First-principles data

* tetragonal AlRu$_3$Ti$_4$ [P4/mmm, No. 123]: DFT-PBEsol calculated band gap 0.00 eV
* orthorhombic CaMgO$_2$ [Pmmn, No. 59]: r²SCAN+rVV10 calculated band gap 5.01 eV
* orthorhombic ordered Sc$_2$In$_{0.5}$Ga$_{0.5}$ [Amm2, No. 38]: DFT (r2SCAN) calculated band gap 0.00 eV
* tetragonal CuBiSeO [P4/nmm, No. 129]: M05-2X calculated band gap 4.18 eV [expt.: band gap 0.8 eV (ZrSiCuAs type, approximate)]
* rhombohedral Sr$_4$N$_2$ClI [R-3m, No. 166], in the Ca$_4$N$_2$ClI lattice: r²SCAN+D4 calculated band gap 1.81 eV
* orthorhombic ZnMoV$_2$ [Immm, No. 71]: PBEsol+DMFT calculated band gap 0.00 eV
* rock-salt NaF [Fm-3m], +1.5% biaxial strain in the (111) plane: r²SCAN+D3(BJ) calculated band gap 7.17 eV [expt.: unstrained NaF (Fm-3m): band gap 11.9 eV]
* trigonal Zr$_3$C$_2$N [P-3m1, No. 164]: OFR2 calculated band gap 0.00 eV
* monoclinic GaIn$_3$Te$_2$S$_2$ [Cm, No. 8]: evGW@r²SCAN calculated band gap 1.58 eV
* tetragonal NiRu$_2$W [P4/mmm, No. 123], +1% strain applied along the [001] axis: optB86b-vdW calculated band gap 0.00 eV
* thortveitite-type cobalt pyroarsenate, at 5 GPa: hybrid DFT (HSE06) calculated band gap 3.69 eV
* tetragonal AlPd$_2$Pt [I4/mcm, No. 140]: HISS calculated band gap 0.00 eV
* orthorhombic ordered Ga$_{0.25}$Al$_{0.75}$As [Amm2, No. 38]: hybrid DFT (HSE06) calculated band gap 1.98 eV [expt.: Ga0.25Al0.75As (alloy, F-43m): band gap 2.0 eV (300 K, indirect, Schottky barrier photoresponse)]
* tetragonal ordered Mg$_{0.5}$Zn$_{0.5}$Te [P-4m2, No. 115], +1.2% strain applied along the [001] axis: DD-r²SCANH calculated band gap 2.83 eV
* NaLuTe2 [R-3m]: hybrid DFT (HSE06) calculated band gap 1.95 eV
* cubic BAs [F-43m], +0.8% uniaxial strain along [110]: hybrid DFT (HSE06) calculated band gap 1.77 eV [expt.: unstrained BAs (zincblende, F-43m): band gap 1.82 eV]
* monoclinic Zn$_3$AsCl$_2$I [Pm, No. 6]: DFT-PBEsol calculated band gap 1.20 eV
* monoclinic Lu$_2$YK$_3$Te$_6$ [C2/m, No. 12]: hybrid DFT (HSE06) calculated band gap 2.06 eV
* monoclinic NbScSe$_4$ [C2/m, No. 12]: hybrid DFT (HSE06) calculated band gap 0.72 eV
* Co2N [Pnnm]: MS-PBEl calculated band gap 0.00 eV
* monoclinic Sn$_2$SrCs$_2$SeS$_3$ [Cm, No. 8]: hybrid DFT (HSE06) calculated band gap 1.38 eV
* orthorhombic Ti$_3$Si [Cmcm, No. 63]: hybrid DFT (HSE06) calculated band gap 0.00 eV
* monoclinic GeSe$_2$O$_6$ [P2$_1$/c, No. 14], under biaxial strain of +1% in the (100) plane, other dimensions fixed: PBEsol0 calculated band gap 6.41 eV [expt.: unstrained GeSe2O6 (P21/c): band gap 5.27 eV (powder, optical diffuse reflectance)]
* rhombohedral SnCa$_3$Sr$_3$S$_8$ [R-3m, No. 166], uniaxial ε_[11-20] = +3%, ε$_⊥$ = 0: DFT (r2SCAN) calculated band gap 1.47 eV
* In3AlAs2Sb2 [P3m1]: DFT (r2SCAN) calculated band gap 0.00 eV
* SrAg2P2 [I4/mmm], on the lattice of SrPd2P2: hybrid DFT (HSE06) calculated band gap 0.00 eV
* orthorhombic Al$_3$PtRhRu [Amm2, No. 38]: TM calculated band gap 0.00 eV
* cubic CuLi$_2$P [F-43m, No. 216]: B3LYP calculated band gap 2.43 eV
* Al6N2P2SbAs [P1]: DFT (LDA) calculated band gap 0.00 eV
* MgZnO2 [R3m]: hybrid DFT (HSE06) calculated band gap 3.26 eV [expt.: Mg0.5Zn0.5O (alloy): band gap 4.5 eV (film)]
* cubic VAlCa$_2$O$_6$ [Fm-3m, No. 225]: hybrid DFT (HSE06) calculated band gap 2.59 eV
* tetragonal ordered Mg$_{0.5}$Cd$_{0.5}$Te [P-4m2, No. 115], -1.5% (001) biaxial strain: DFT (r2SCAN) calculated band gap 2.01 eV